Simulation summary

We ran an optimally tuned hybrid with spin-orbit coupling on rhombohedral lead metagermanate [R-3] and found that its theoretical band gap is 4.5 eV. In experiments on PbGeO3 (phase not stated), the optical gap is 3.94 eV (powder, nanostructure, flower-like microstructures of nanorods 100-300 nm wide, optical absorption edge).

When Y3Sc2Ga3O12 [Ia-3d] is calculated with DD-RSH-CAM with spin-orbit coupling, the theoretical band gap is 7.0 eV.

We ran HSEsol on rhombohedral Sr<sub>3</sub>Ga<sub>2</sub>O<sub>6</sub> [R-3] and found that its theoretical band gap is 4.4 eV.

We ran G0W0 with spin-orbit coupling on orthorhombic Y<sub>2</sub>HfO<sub>5</sub> [Pnma] and found that its theoretical band gap is 5.3 eV.

When Sr3ZnPtO6 [R-3c] is calculated with HSE06+D3, the theoretical band gap is 4.6 eV.

When trigonal CaAs<sub>2</sub>O<sub>6</sub> [P-31m] is calculated with DD-r2SCANH with spin-orbit coupling, the theoretical band gap is 7.3 eV.

We ran HSE on α-tantalum oxide phosphate and found that its theoretical band gap is 5.5 eV.

When orthorhombic Au<sub>2</sub>SiO<sub>3</sub> [P2<sub>1</sub>2<sub>1</sub>2<sub>1</sub>] is calculated with G0W0 with spin-orbit coupling, the theoretical band gap is 3.1 eV.

We ran r²SCAN on monoclinic yttrium dititanate [P2<sub>1</sub>/c] and found that its theoretical band gap is 4.4 eV.

We ran HSE on monoclinic Zn<sub>2</sub>HfO<sub>4</sub> [C2/m] and found that its theoretical band gap is 4.6 eV.

We ran r²SCAN on trigonal Er<sub>3</sub>RhZn<sub>2</sub> [P-3m1] (remark: 4f levels left out) and found that its theoretical band gap is 0.0 eV.

When Mg2OTe [Pmmn] is calculated with HSE, the theoretical band gap is 2.6 eV.

When Zn2TeSe [P-4m2] is calculated with HSEsol, the theoretical band gap is 1.9 eV. In experiments on ZnSe0.5Te0.5 (alloy, F-43m), the band gap is 2.12 eV.

When Li2Cr2O7 [C2/c] is calculated with HSE, the theoretical band gap is 3.8 eV.

We ran HSE on Bi2Si2O7 [C2/m] and found that its theoretical band gap is 3.5 eV.

When monoclinic barium diazide [P2<sub>1</sub>/m] is calculated with HSE, the theoretical band gap is 5.1 eV.

When orthorhombic barium trisulfide [Aea2] is calculated with HSE, the theoretical band gap is 2.1 eV. Measurements on BaS3 (P-421m) find a band gap of 2.51 eV (nanostructure, diffuse reflectance).

When tetragonal AlTa<sub>2</sub>O<sub>6</sub> [P4<sub>2</sub>/mnm] is calculated with HSE, the theoretical band gap is 1.5 eV.

When trigonal Rb<sub>3</sub>NaCr<sub>2</sub>O<sub>8</sub> [P-3m1] is calculated with r²SCAN, the theoretical band gap is 3.4 eV.

When orthorhombic Cs<sub>3</sub>Cd<sub>7</sub> [Cmmm] is calculated with r²SCAN, the theoretical band gap is 0.0 eV.

We ran HSE on monoclinic Cs<sub>2</sub>Zn<sub>3</sub>F<sub>8</sub> [C2/m] and found that its theoretical band gap is 6.5 eV.

When Zn2SiS4 [I-42m] is calculated with DD-RSH-CAM with spin-orbit coupling, the theoretical band gap is 4.8 eV.

When trigonal BaBi<sub>2</sub>O<sub>6</sub> [P-31m] is calculated with DD-r2SCANH with spin-orbit coupling, the theoretical band gap is 3.8 eV. When it is measured, the optical gap is 2.6 eV (diffuse reflectance).

When Ag4SiO4 [P42/n] is calculated with HSEsol, the theoretical band gap is 2.0 eV.